[r²SCAN] δ′-NbN (P6_3/mmc), (10-10)-oriented surface, film 7.7 angstroms in thickness: calculated E_gap = 0.00 eV [experiment: bulk NbN (δ, cubic, Fm-3m): band gap 0 eV (a metal, no gap)]
[GGA-PBE] orthorhombic VMnO4 (Cmmm), (100)-oriented surface, film 12.7 angstroms in thickness: calculated E_gap = 0.00 eV
[HSE] monoclinic Bi3SbTe6 (Cm), 2D slab, 1L: calculated E_gap = 1.35 eV
[HSE06@PBE] tetragonal GaTlSeTe (P4/mbm), (100)-oriented surface, film 4.2 angstroms in thickness: calculated E_gap = 1.43 eV
[HSE] monoclinic SnSi2Ge3C6 (Cm): calculated E_gap = 1.95 eV
[GGA-PBE] orthorhombic TaLaO4: calculated E_gap = 3.40 eV
[LDA] rhombohedral ZrSSe (R3m), 2D slab, 2-layer slab: calculated E_gap = 0.40 eV [experiment: bulk ZrSSe (alloy, P-3m1): band gap 1.32 eV (optical absorption)]
[GGA-PBE] tetragonal Zr2GeSiO8 (I-4): calculated E_gap = 4.15 eV
[GGA-PBE] Sb, slab cut parallel to the (11-20) plane, thickness ≈ 11 Å, Ge substituted for the outermost Sb: calculated E_gap = 0.00 eV
[r²SCAN+rVV10] monoclinic ZrHfSe4 (C2/m), 2D slab, 1L: calculated E_gap = 0.71 eV
[GW (G0W0@PBE)] rhombohedral SnTiZn2O6 (R3): calculated E_gap = 4.40 eV
[HSE] monoclinic Al2In2N3P (Cm), (010)-oriented surface, film 3.5 angstroms in thickness: calculated E_gap = 3.02 eV